Within PBE, Si2Sb2O (space group No. 139) is found to have a volume of 27.4 Å³ per atom.

BaSrNI (space group No. 160) was studied in PET-OMAD-S (machine-learned potential), where its formation energy equals -1.19 eV per atom.

CoAg2Cu (space group No. 160) (-2% axial strain in the [0001] direction) was studied in PBE, where its net magnetic moment equals 0.42 μB per atom.

A 2D sheet of gallium(II) telluride (GaTe) was studied in MS2, where its hole mass (harmonic mean over directions) equals 2.227 m_e.

Within PBE, Ga5P2As2Sb (space group No. 160) (-1.5% (0001) biaxial strain) is found to have a lattice constant a of 4.001 Å, a lattice constant c of 50.18 Å, a density of 4.884 g/cm³, a mean distance to the nearest neighbour of 2.433 Å, a shortest distance from As to its first shell of neighbours of 2.463 Å and a longest distance from As to its first shell of neighbours of 2.490 Å.

Within r²SCAN, Ge3Si7 (space group No. 44) (-1.5% (001) biaxial strain) is found to have a theoretical smallest direct gap of 1.078 eV.

Hf3Zr2Se10 (space group P-3m1) (+1% biaxial strain in the (0001) plane) was studied in PBEsol (remark: doubtful: the gap is so narrow that the bands may be crossed or inverted), where its theoretical band gap equals 0.12 eV.

Within Stillinger-Weber (force field), HgZnS2 (space group No. 156) (+3% strain along [11-20], no Poisson relaxation) is found to have an energy relative to the unstrained cell of 7.950 meV/atom and a uniaxial stress, positive in tension of 3.745 GPa.

Within BLYP, CoAg2Al3 (space group No. 156) (alternating spin-up and spin-down (10-10) planes) (remark: doubtful: it includes the strain energy of another functional's geometry) is found to have an energy relative to the ferromagnetic start of 61.85 meV per Co atom.

Within SCAN, a 2D sheet of ScGe2SbS5 (biaxial strain ε∥ = +1%) is found to have a hole mass (harmonic mean over directions) of 0.652 m_e.

CuAu-ordered GaAlN2 (-1% axial strain in the [001] direction) was studied in HSE06, where its theoretical band gap equals 4.17 eV.

VWC2 (space group Pmm2) was studied in PET-MAD-S 1.6 (machine-learned potential), where its volume equals 9.9 Å³ per atom.

Within optB88-vdW, aluminum monoselenide (AlSe) (space group No. 12) is found to have a hole mass (harmonic mean over directions) of 0.444 m_e.

PbBrI (space group No. 216) (at 4 gigapascals) was studied in optB88-vdW, where its elastic constant C11 equals 77.68 GPa, its elastic constant C12 equals 30.25 GPa and its elastic constant C44 equals 0.07 GPa.

titanium ditelluride (TiTe2) (space group No. 160) was studied in rev-vdW-DF2, where its volume equals 27.0 Å³ per atom. In the lab, TiTe2 (P-3m1) shows a volume of 26.76 Å³/atom (diffraction).

monoclinic dicopper tin trisulfide (-3.6% axial strain in the [010] direction) was studied in PET-MAD-S 1.6 (machine-learned potential), where its volume equals 19.7 Å³ per atom. As measured, unstrained Cu2SnS3 (Cc) has a volume of 20.11 Å³/atom (diffraction).

Within LDA, MgCd2SnO4 (space group No. 156) is found to have a density of states within about 0.2 eV of the Fermi level of 0.084 states/eV per atom.

Within Stillinger-Weber (force field), CdHgZn2Se4 (space group No. 156) is found to have a shear modulus (Hill average) of 26.55 GPa, a Young's modulus (Hill average) of 69.37 GPa, an elastic constant C11 of 106.3 GPa, an elastic constant C12 of 45.22 GPa, an elastic constant C13 of 36.84 GPa and an elastic constant C33 of 90.75 GPa.

AuAg (space group No. 74) was studied in PET-OMat-S (machine-learned potential), where its formation energy equals -0.06 eV per atom. In the lab, Ag0.5Au0.5 (alloy, Fm-3m) shows a formation enthalpy of -0.95 kcal/mol (solid solution).

Within MACE-MPA-0 (machine-learned potential), Y2VP2O2 (space group No. 187) (at 2.5 gigapascals) is found to have a volume of 17.6 Å³ per atom.

Within CHGNet 0.3.0+D3(BJ) (machine-learned potential), TaNbO5 (space group No. 6) (+1.5% axial strain in the [001] direction) (remark: doubtful) is found to have an energy relative to the unstrained cell of 0.956 meV/atom and a uniaxial stress, positive in tension of 1.560 GPa.

Within GFN1-xTB (tight binding), SnSi6C7 (space group R3m) is found to have a hole mass (harmonic mean over directions) of 1.221 m_e.

yttrium oxyselenide (Y2O2Se) (space group No. 164) (+1% axial strain in the [0001] direction) was studied in HSE06@PBE, where its theoretical smallest direct gap equals 3.278 eV.

Within PBEsol, GeSiO4 (space group Cmmm) (-1% biaxial strain in the (100) plane) is found to have a lattice constant a of 6.085 Å, a lattice constant b of 6.068 Å, a lattice constant c of 2.757 Å, a density of 5.373 g/cm³, a mean distance to the nearest neighbour of 1.802 Å and a shortest distance from Si to its first shell of neighbours of 1.783 Å.